r2SCAN run on Ce3Tl [Pm-3m], +3% biaxial strain in the (001) plane, other dimensions held finished: density of states within about 0.2 eV of the Fermi level = 1.708 states/eV per atom, mean Fermi velocity = 0.930 10⁵ m/s, spin polarisation near the Fermi level = 74.64 %, largest spin moment on one atom = 1.333 μB
PBE+D3(BJ) run on LaLuAl2O6 [P-3m1] (remark: doubtful: it includes the strain energy of another functional's geometry) finished: formation energy = -3.2 eV per atom
SCAN run on Co₃Cu [P3̄m1, no. 164], +1.5% biaxial strain in the (11-20) plane finished: density of states within about 0.2 eV of the Fermi level = 0.551 states/eV per atom, spin polarisation near the Fermi level = -52.47 %, largest spin moment on one atom = 1.824 μB
HSE06 run on HfAsI [P3m1, no. 156], +1% biaxial strain in the (0001) plane finished: calculated smallest direct gap = 2.622 eV
PBE run on TaS₂, freestanding sheet finished: lattice constant a = 3.341 Å, mean distance to the nearest neighbour = 2.484 Å, height between the outermost atoms = 3.130 Å
PBEsol run on TaNb₅AsP₅ [Cm, no. 8], +2.25% biaxial strain in the (010) plane, other dimensions held finished: mean distance to the nearest neighbour = 2.558 Å, shortest distance from Nb to its first shell of neighbours = 2.544 Å, longest distance from Nb to its first shell of neighbours = 2.638 Å
MACE-MPA-0 (machine-learned potential) run on Pb₂CaTa₃O₉ [P4/mmm, no. 123] finished: shear modulus (Hill average) = 64.93 GPa, Young's modulus (Hill average) = 173.9 GPa, elastic constant C11 = 317.9 GPa, elastic constant C12 = 114.1 GPa, elastic constant C13 = 108.2 GPa, elastic constant C33 = 321.2 GPa
vdW-DF-cx run on FeCoPdCu [Pmmm] finished: density of states within about 0.2 eV of the Fermi level = 0.816 states/eV per atom, mean Fermi velocity = 3.001 10⁵ m/s, spin polarisation near the Fermi level = -63.96 %, largest spin moment on one atom = 2.889 μB
LDA run on InBr [Cmcm, no. 63], -1% uniaxial strain along [100] finished: energy relative to the unstrained cell = 0.201 meV/atom, uniaxial stress, positive in tension = -0.161 GPa
PBE run on Ca₂In₂O₅ [Ima2, no. 46], -1% biaxial strain in the (001) plane finished: lattice constant a = 15.08 Å, lattice constant b = 5.873 Å, lattice constant c = 5.864 Å, density = 4.986 g/cm³, mean distance to the nearest neighbour = 2.137 Å, shortest distance from In to its first shell of neighbours = 2.048 Å
r²SCAN+D3(BJ) run on zinc-blende CdTe, +1% uniaxial strain along [111] finished: calculated band gap = 1.2 eV [experiment: unstrained CdTe (zinc blende, F-43m): band gap = 1.5 eV]
PBEsol run on CaAl₂HfO₆ [Imm2, no. 44], at 6 GPa finished: longest distance from Hf to its first shell of neighbours = 2.103 Å, change in volume = -3.030 %
PET-OMat-S (machine-learned potential) run on ordered Zr₀.₅Ti₀.₅Si [Pmn2₁, no. 31], -1% biaxial strain in the (010) plane finished: energy relative to the unstrained cell = 2.876 meV/atom, mean in-plane stress, positive in tension = -2.737 GPa
PET-OMat-S (machine-learned potential) run on Mn₂CoPd [P4/mmm, no. 123] (remark: without LO-TO splitting) finished: highest zone-center phonon frequency = 274 cm⁻¹
Stillinger-Weber (force field) run on Hg₂Zn₂S₃Se [P3m1, no. 156] (remark: without LO-TO splitting) finished: highest zone-center phonon frequency = 447 cm⁻¹
PBE run on Mo₂Ru₂CP₃ [P3m1, no. 156] finished: volume = 13 Å³ per atom
PBE+D3(BJ) run on rhombohedral Sb₂Se₃ finished: volume = 26 Å³ per atom [experiment: Sb2Se3 (Pnma): volume = 27.09 Å³/atom (diffraction)]
r2SCAN run on Ti₅Nb₂NiSi₈ [Pm, no. 6], +2% biaxial strain in the (001) plane finished: density of states within about 0.4 eV of the Fermi level = 0.473 states/eV per atom, energy relative to the unstrained cell = 8.427 meV/atom, mean in-plane stress, positive in tension = 4.625 GPa
vdW-DF run on PdCuTi₄ [P4/mmm, no. 123] (remark: doubtful: it includes the strain energy of another functional's geometry) finished: formation energy = 0.3 eV per atom
PBEsol run on Mo3CrCN3 [Pm], at 6 GPa finished: lattice constant a = 5.484 Å, lattice constant b = 2.805 Å, lattice constant c = 5.552 Å, density = 8.778 g/cm³, mean distance to the nearest neighbour = 2.091 Å, shortest distance from Mo to its first shell of neighbours = 2.085 Å
PBE0@PBE run on TaSbO₅ [Cmmm, no. 65] finished: calculated band gap = 3.4 eV
EAM (force field) run on Co₁₀NiCu [P3m1, no. 156], -0.8% biaxial strain in the (0001) plane finished: energy relative to the unstrained cell = 1.585 meV/atom, mean in-plane stress, positive in tension = -2.910 GPa
PET-MAD-S 1.6 (machine-learned potential) run on NbW₂Mo [Cmm2, no. 35], -2% biaxial strain in the (010) plane finished: energy relative to the unstrained cell = 14.35 meV/atom, mean in-plane stress, positive in tension = -7.142 GPa
PBE run on HfNbN₂ [Pmmn, no. 59] finished: density = 11.06 g/cm³, mean distance to the nearest neighbour = 2.235 Å
LDA run on wurtzite AlN finished: bulk modulus = 211 GPa [experiment: bulk modulus = 207.9 GPa (wurtzite)]
MACE-MPA-0+D3(BJ) (machine-learned potential) run on LiBiO₂ [P4mm, no. 99], +3% biaxial strain in the (100) plane finished: volume = 15 Å³ per atom [experiment: unstrained LiBiO2 (Ibam): volume = 14.51 Å³/atom (diffraction)]
PET-MAD-S 1.6+D3(BJ) (machine-learned potential) run on AlGaZnO4 [R3m] finished: lowest optical phonon at the zone centre (negative if imaginary) = 109.2 cm⁻¹
PBEsol run on Re2RuPtSi2 [Pmn21], +1.6% biaxial strain in the (010) plane, other dimensions held finished: density of states within about 0.4 eV of the Fermi level = 0.596 states/eV per atom
rev-vdW-DF2 run on ordered TiS₁.₅Te₀.₅ [P3m1, no. 156], on the lattice of Mo2S3Te finished: largest spin moment on one atom = 0.277 μB
PBE run on Hf₆S₁₀TeSe, freestanding sheet finished: lattice constant a = 7.385 Å, lattice constant b = 9.740 Å, mean distance to the nearest neighbour = 2.572 Å, height between the outermost atoms = 3.408 Å, shortest distance from Te to its first shell of neighbours = 2.903 Å, longest distance from Te to its first shell of neighbours = 2.916 Å
LDA run on PbPd₃S₄ [Pmmm, no. 47], on the lattice of PbPt3S4 finished: density of states within about 0.2 eV of the Fermi level = 0.420 states/eV per atom
PET-OMat-S (machine-learned potential) run on TaAsBr [P6̄m2, no. 187] (remark: doubtful: it includes the strain energy of another functional's geometry) finished: formation energy = -0.2 eV per atom